{"compound": "KNaMgCdBi2", "space_group": "Pmm2", "method": "HSE06", "volume [Å³ per atom]": 31.9}
{"compound": "ReW₂S₄Se₂", "space_group": "Cm, #8", "method": "vdW-DF2", "computed band gap [eV]": 0.00}
{"compound": "RbBrF", "space_group": "I4/mmm", "method": "PBEsol", "elastic Debye temperature [K]": 166.4}
{"compound": "A15 Mo₃Si", "method": "LAK", "volume [Å³ per atom]": 15.1, "measured": "volume = 14.58 Å³/atom (diffraction)"}
{"compound": "Be2HgSe3", "space_group": "Cc", "method": "PET-OMAD-S+D3(BJ) (machine-learned potential)", "lowest optical phonon at the zone centre (negative if imaginary) [cm⁻¹]": 39.90}
{"compound": "NOBr", "space_group": "Pnma, #62", "method": "rVV10", "bulk modulus [GPa]": 14}
{"compound": "Ta₃ZrC₂", "space_group": "C2/m, #12", "system": "in the unit cell of TiTa₃C₂", "method": "PBEsol", "density of states within about 0.4 eV of the Fermi level [states/eV per atom]": 0.487}
{"compound": "HfZr2NbO8", "space_group": "I4/mmm", "method": "LDA", "remark": "doubtful: a missing or small moment may come from starting with too little spin, or none", "computed band gap [eV]": 0.00}
{"compound": "Au₁₅Pt", "space_group": "P-6m2, #187", "method": "EAM (force field)", "lowest optical phonon at the zone centre (negative if imaginary) [cm⁻¹]": 33.04}
{"compound": "La2ZrO2", "space_group": "I4/mmm", "method": "r2SCAN", "density of states within about 0.2 eV of the Fermi level [states/eV per atom]": 1.447}
{"compound": "Nb₂La₂BaO₉", "space_group": "I4/mmm, #139", "method": "vdW-DF", "computed smallest direct gap [eV]": 1.710}
{"compound": "TiTa2NiSi4", "space_group": "Pmm2", "method": "PBEsol", "elastic Debye temperature [K]": 352.8}
{"compound": "Ni₂Fe₂Co₃Mn", "space_group": "P-4m2, #115", "method": "PET-OMat-S (machine-learned potential)", "remark": "not the ground state", "lowest optical phonon at the zone centre (negative if imaginary) [cm⁻¹]": 128.4}
{"compound": "rhombohedral As", "method": "r2SCAN+rVV10", "volume [Å³ per atom]": 21.9, "measured": "volume = 21.33 Å³/atom (78 K, diffraction)"}
{"compound": "padmaite (BiPdSe)", "method": "r2SCAN", "volume [Å³ per atom]": 22.9}
{"compound": "Cd₂Mg₂TeSe₃", "space_group": "Cm, #8", "method": "PET-OMAD-S (machine-learned potential)", "volume [Å³ per atom]": 28.7}
{"compound": "CuTePSe", "space_group": "R3m", "method": "r2SCAN", "volume [Å³ per atom]": 24.2}
{"compound": "AlGaHgSe₃Te", "space_group": "P1, #1", "method": "r2SCAN", "volume [Å³ per atom]": 27.9}
{"compound": "rutile-type IrO₂", "system": "under +2.25% shear between [110] and [001]", "method": "PBEsol", "density of states within about 0.2 eV of the Fermi level [states/eV per atom]": 0.478, "energy relative to the unstrained cell [meV/atom]": 1.858, "shear stress [GPa]": 2.491}
{"compound": "Y₄S₃O₄", "space_group": "Amm2, #38", "method": "SevenNet-l3i5 (machine-learned potential)", "remark": "without LO-TO splitting", "highest zone-center phonon [cm⁻¹]": 555}
{"compound": "FeIr4Al3", "space_group": "P4/mmm", "method": "MACE-MPA-0 (machine-learned potential)", "shear modulus (Hill average) [GPa]": 96.08, "Young's modulus (Hill average) [GPa]": 256.8, "elastic constant C11 [GPa]": 412.8, "elastic constant C12 [GPa]": 149.0, "elastic constant C13 [GPa]": 226.3, "elastic constant C33 [GPa]": 324.4}
{"compound": "ZnCaO₂", "space_group": "Pmmn, #59", "system": "-2.4% (001) biaxial strain", "method": "PBEsol", "computed band gap [eV]": 2.52}
{"compound": "C6H11NSe5", "space_group": "P1", "method": "LDA", "remark": "doubtful", "hole mass (harmonic mean over directions) [m_e]": 3.375}
{"compound": "WAlO4", "space_group": "C2/m", "method": "v2-sregTM", "remark": "doubtful", "hole mass (harmonic mean over directions) [m_e]": 5.345}